In experiments on Cs2Ba3(P2O7)2 (P212121), a = 9.017, b = 9.606, c = 18.689 Å (296 K, diffraction, on the paper's own axes). With optB88-vdW, we obtain for Cs<sub>2</sub>Ba<sub>3</sub>(P<sub>2</sub>O<sub>7</sub>)<sub>2</sub> (space group No. 19) an a-axis lattice constant of 9.024 Å, a lattice parameter b of 9.584 Å and a cell parameter along the c axis of 18.781 Å.

Experimentally, VPt2 (Immm) has a = 2.73, b = 3.8, c = 8.323 Å (diffraction, on the paper's own axes). Calculations on MoPt2-type VPt<sub>2</sub> with PBEsol yield an a-axis lattice constant of 2.707 Å, a lattice parameter b of 3.784 Å and a cell parameter along the c axis of 8.301 Å.

Calculations on ZrSe<sub>3</sub> (space group No. 11) with revPBE (remark: of the electrons alone, at long wavelengths) yield a refr. index of 2.65 and a birefringence Δn of 1.30.

When Bi2O2(SeO3) (Aem2) is measured, a = 11.425, b = 16.244, c = 5.487 Å (293 K, diffraction, on the paper's own axes). With B3LYP, we obtain for alpha-Bi<sub>2</sub>O<sub>2</sub>(SeO<sub>3</sub>) (space group No. 39) an a-axis lattice constant of 11.881 Å, a lattice parameter b of 16.813 Å and a cell parameter along the c axis of 5.567 Å.

In experiments on GdAgGe (P-62m), a = 7.17, c = 4.241 Å (hexagonal ZrNiAl-type, single crystal, 300 K, powder XRD). With vdW-DF2, we obtain for GdAgGe (space group No. 189) an a-axis lattice constant of 7.542 Å and a cell parameter along the c axis of 4.333 Å.

When Si (Fd-3m) is measured, the volume is 20.02 Å³/atom (diffraction). With PBE0, we obtain for diamond cubic Si (space group Fd-3m) an average volume per atom of 20.1 Å^3/atom.

Experimentally, CuCrO2 (R-3m) has a highest zone-centre phonon of 702.7 cm⁻¹ (3-layer polytype, powder, Raman). Calculations on CuCrO<sub>2</sub> (space group No. 166) with r2SCAN+rVV10 (remark: without LO-TO splitting) yield an ω<sub>max</sub>(Γ) of 707 cm⁻¹.

Calculations on almandine (Fe<sub>3</sub>Al<sub>2</sub>Si<sub>3</sub>O<sub>12</sub>) with RPBE yield a calculated smallest direct band-gap energy E<sub>g</sub>,dir of 0.24 eV.